Q: What does Boltzmann equation in PET-MAD, on a structure that the potential relaxed and DFT didn't give for YBO3 in C2/c (temperature: 300, grain: 20)?
A: The average κ_L at 300 K (MLIP, BTE) is 6.40 W/mK, the MLIP-BTE lattice thermal conductivity κ_L in the best-conducting direction at 300 K is 7.31 W/mK, the lattice thermal conductivity along the least conductive direction at 300 K (BTE, machine-learned potential) is 5.80 W/mK, the κ_ph anisotropy ratio (max/min, 300 K, MLFF + BTE) is 1.26, the isotopically pure mean κ_L at 300 K (MLIP, BTE) is 6.42 W/mK and the phonon ⟨Γ/ω⟩ at 300 K (MLIP, BTE) is 1.70 %.

Q: What does DFT-r2SCAN give for Fe3Ni in P4/mmm?
A: The net magnetic moment μ is 2.32 μB/atom.

Task: estimate the ensemble Monte Carlo (on r2SCAN's valleys corrected by HSE06) result for CdI in R-3m (bands: hse06, direction: fastest, kelvin: 300, field: 100, length: 50).
Answer: transient electron drift velocity averaged over the initial 50 nm at 100 kV/cm 1.14 10⁷ cm/s and longitudinal electron mobility (∥ E, Monte Carlo) 210 cm2/V·s

Measurements on Zn2P2O7 (C2/c) find a volume of 10.96 Å³/atom (diffraction).
Task: estimate the DFT-HSE06 result for Zn2P2O7 in P1.
Answer: volume per atom 14.6 Å³/atom

Q: What does Boltzmann equation in PET-MAD, on a structure that the potential relaxed and DFT didn't give for WTe2 in P6_3/mmc (temperature: 300, grain: 50)?
A: The average lattice thermal conductivity at 300 K for a grain size of 50 nm (BTE, machine-learning potential) is 2.40 W/mK.

Task: estimate the DFT-r2SCAN result for CsLiCu2Se3 in P4_2/mmc.
Answer: net magnetic moment μ 0.00 μB/atom

Q: What does r2SCAN+rVV10 give for Na2CdBr4 in Pbam?
A: The density is 4.17 g/cm^3, the ΔE vs. competing phases is 17 meV atom⁻¹ and the E_coh is 2.82 eV atom⁻¹.

Task: estimate the r2SCAN+rVV10 result for MgAuGa in P-62m.
Answer: rigidity modulus 36 GPa and modulus of elasticity 96 GPa

Q: What does r2SCAN+rVV10 give for Au3AsS3 in R3c?
A: The calculated bandgap energy is 1.70 eV.

Task: estimate the DFT-r2SCAN result for BaPd4Sb4 (021) in Cmcm.
Answer: WF 4.34 eV

Task: estimate the DFT-r2SCAN result for ScTaBe7 in R-3m.
Answer: formation enthalpy -0.21 eV atom⁻¹

Q: What does DFT-r2SCAN give for Pd3Pt2GaI2 in I-4m2?
A: The rigidity modulus is 20 GPa and the modulus of elasticity is 49 GPa.

Task: estimate the DFT-HSE06 result for CaAlTiN3 in Cmcm.
Answer: calculated bandgap energy 2.07 eV

Q: What does DFT-r2SCAN give for Ni2Te in P6_3/mmc?
A: The volume per atom is 15.5 Å³/atom.

Task: estimate the DFT-HSE06 result for RbAsCl6 in F-43m.
Answer: calculated bandgap energy 1.85 eV

Q: What does DFT-r2SCAN give for V2Fe4GeSi in R-3m?
A: The density is 7.68 g/cm^3, the ΔE vs. competing phases is 35 meV atom⁻¹, the E_coh is 4.82 eV atom⁻¹ and the electronic DOS g(E_F) is 0.35 per eV per atom.

Q: What does DFT-HSE06 give for HfGeCl6 in R-3?
A: The calculated bandgap energy is 3.54 eV.

Q: What does Boltzmann equation in r2SCAN+U give for double perovskite Sr2CuTeO6 (temperature: 300)?
A: The mean phonon Γ/ω (r2SCAN+U, 300 K) is 4.0 % and the coherence fraction κ_C/κ_L at 300 K (r2SCAN+U, BTE) is 12.70 %.

Task: estimate the r2SCAN+rVV10 result for BaCaCd2Sn2P4 in R3m (temperature: 300).
Answer: c-axis κ_lat at 300 K from first-principles Boltzmann transport (r²SCAN) 1.74 W/mK

Q: What does HSEsol, of the electrons alone, at long wavelengths give for MgAl4Te7 in P1?
A: The linear birefringence is 0.035 and the optical refractive index is 2.676.

Task: estimate the DFT-r2SCAN result for Co4RuBe20Al4Si in R3m.
Answer: volume per atom 8.8 Å³/atom

Q: What does MPB, on r2SCAN with the gap of HSE06 give for BeTe in F-43m?
A: The shortest wavelength with anomalous dispersion in a waveguide is 591 nm.

Task: estimate the DFT-r2SCAN result for BaMo2O6 in Fm-3m (spin-orbit: if heavy).
Answer: lowest principal value of ρ_e-ph at 300 K from r2SCAN with any correction for spin-orbit interaction 9.89 micro-ohm cm, resistivity anisotropy ρ_max/ρ_min (r2SCAN, with any spin-orbit correction) 1.00, electron-phonon resistivity at 77 K in the Ziman approximation 0.44 micro-ohm cm, relative increase in electron-phonon resistivity with temperature at 300 K in r²SCAN (spin-orbit correction included, if any) 0.522 % per K, r2SCAN Drude scattering time τ of electrons at 300 K, including any SOC correction 19.0 fs and ħω_p (r2SCAN, incl. any SOC correction) 5.10 eV

Task: estimate the r2SCAN, with independent particles result for BaIr2Be2 in Fddd.
Answer: film k at 193 nm 1.36, film RI at 193 nm 1.50 and thickness needed to block 193 nm light to OD 3 80 nm

Q: What does r2SCAN+rVV10 give for MgPo in R-3m?
A: The formation enthalpy is -0.71 eV atom⁻¹.

Task: estimate the r2SCAN+rVV10 result for Cu2ZrTe3 in C2/m.
Answer: volume per atom 24.8 Å³/atom

Task: estimate the DFT-HSE06 result for ZnGaNOF6 in Pnma.
Answer: calculated bandgap energy 4.23 eV

Q: What does TASK give for MgSi7C7 in P3m1?
A: The calculated bandgap energy is 2.17 eV.

Task: estimate the Boltzmann equation in the hybrid HSE06 result for Ga2GeO5 in C2/m (temperature: 300).
Answer: HSE06-BTE ⟨κ_l⟩ at 300 K 13.77 W/mK, smallest principal value of the lattice thermal conductivity tensor at 300 K (HSE06) 6.15 W/mK, κ_lat anisotropy (most conductive over least conductive direction) at T = 300 K in HSE06 3.9, mean fractional phonon linewidth ⟨Γ/ω⟩ at T = 300 K from HSE06 1.4 % and relative coherence contribution to the lattice thermal conductivity at 300 K (BTE, HSE06) 2.57 %

Q: What does r2SCAN+U give for TlCuO in I41/acd?
A: The rigidity modulus is 7 GPa and the modulus of elasticity is 20 GPa.

In experiments on BeAl2O4 (Pnma), the thermal conductivity is 23 W/(m K) (single crystal, undoped).
Task: estimate the DFT-r2SCAN result for BeAl2O4 in Fd-3m (temperature: 300).
Answer: largest principal value of the r2SCAN BTE lattice thermal conductivity tensor at 300 K 35.06 W/mK, isotropic average of the lattice thermal conductivity tensor at 300 K without isotopic disorder (phonon Boltzmann equation, r2SCAN meta-GGA) 35.14 W/mK, four-phonon scattering fraction for heat-carrying modes at 300 K from the Boltzmann transport equation with r2SCAN 4.1 %, r2SCAN BTE mean free path Λ_50 at 50% thermal conductivity accumulation at 300 K 47.8 nm, r2SCAN phonon thermal conductivity in the a direction at 300 K from Boltzmann transport theory 35.06 W/mK and component of the lattice thermal conductivity tensor along b at 300 K (DFT-r2SCAN, BTE) 35.06 W/mK

Task: estimate the r2SCAN+U result for CsFeF6 in R-3 (remark: the magnetic order is undecided).
Answer: largest atom-resolved magnetic moment 2.51 μ_B, μ_0M 0.00 T and E(lowest non-FM order) − E(FM) 0.0 meV per magnetic atom